crystal, space group, case, theory, result, expt.
RbPSeS2, Immm, -, r2SCAN+rVV10, atomic volume 27.6 Å^3/atom, -
θ-TaN, -, -, r2SCAN meta-GGA, E_form -1.33 eV/atom, "TaN (phase not stated): formation enthalpy = -252.3 kJ/mol, or -1.307 eV/atom (298 K)"
AgHgVO4, C2/c, (130) face, r2SCAN meta-GGA, surface energy 0.38 J m⁻², -
Ba14AcBi7In6O42, R-3, -, r2SCANh, E_form -2.18 eV/atom, -
CrGeTe3, R-3, -, r2SCAN+rVV10, net spin moment 0.60 μB/atom, "net moment = 0.6 μB/atom (roughly, at 2 K, by SQUID magnetometry, on a single crystal)"
LiLa3SiS7, P63, (21-31) face, r2SCAN meta-GGA, surface energy 0.79 J m⁻², -
InSe, R-3m, -, HSE06 hybrid DFT, computed Eg (direct) 1.38 eV; computed band gap including spin-orbit coupling 1.35 eV, "InSe (hexagonal layered): smallest direct gap = 1.4 eV; InSe (rhombohedral, R3m): band gap = 1.32 eV (indirect)"
ThZr2N4, Cmcm, -, HSE06 hybrid DFT, atomic volume 13.4 Å^3/atom, -
Li3Mg22ZrGe13, R3, (13-41) surface, r2SCAN meta-GGA, r2SCAN molecular adsorption energy of NH3 -1.53 eV, -
Zr3Sb, P42/n, (100) face, r2SCAN meta-GGA, vacuum work function 3.49 eV, -
Gd5Si3O12N, P63/m, -, r2SCAN meta-GGA, rigidity modulus 60 GPa; E 155 GPa, -
Ni6ZnGa3, P21/m, (10-2) surface, r2SCAN meta-GGA, ΔE_ads(H2O) at the r²SCAN level -0.39 eV; ΔE_ads(NH3) at the r²SCAN level -0.82 eV; r2SCAN adsorption energy difference (H2O minus NH3) 0.43 eV, -
BaCa7Cd2O10, R-3m, -, HSE06 hybrid DFT, atomic volume 14.2 Å^3/atom, -
Fe2Al5, P63/mmc, (11-20) face, r2SCAN meta-GGA, vacuum work function 4.20 eV, -
Pt2Al3, P-3m1, (10-10) face, r2SCAN meta-GGA, surface energy 1.62 J m⁻², -
LiSi2BO6, C2, (201) surface, r2SCAN meta-GGA, surface energy 1.03 J m⁻², -
C, Immm, (103) face, r2SCAN+rVV10, surface energy 0.12 J m⁻², "C (graphite, P63/mmc): mean surface energy = 0.11 J/m² (powder)"
PdSiSe3, Pnnm, -, r2SCAN+rVV10, atomic volume 23.7 Å^3/atom, -
PbLa2ZrO7, Imma, (101) face, r2SCAN meta-GGA, surface energy 1.15 J m⁻², -
CuAl3O6, Pna21, -, r2SCAN meta-GGA, computed energy gap 0.84 eV, -
Ca2CrTc2O12, P21, -, r2SCAN meta-GGA, crystal density 3.03 g cm⁻³; E_hull (compound itself excluded from the hull) 27 meV per atom; cohesive energy 5.31 eV/atom, -
LaCu4P2, P42/mnm, -, DFT-LDA, net spin moment 0.00 μB/atom, -
Sr4La5In5Ta2O24, P1, -, r2SCAN meta-GGA, net spin moment 0.00 μB/atom, -
Li2Mg30Zn8O39, P4/mmm, -, r2SCAN meta-GGA, atomic volume 9.5 Å^3/atom, -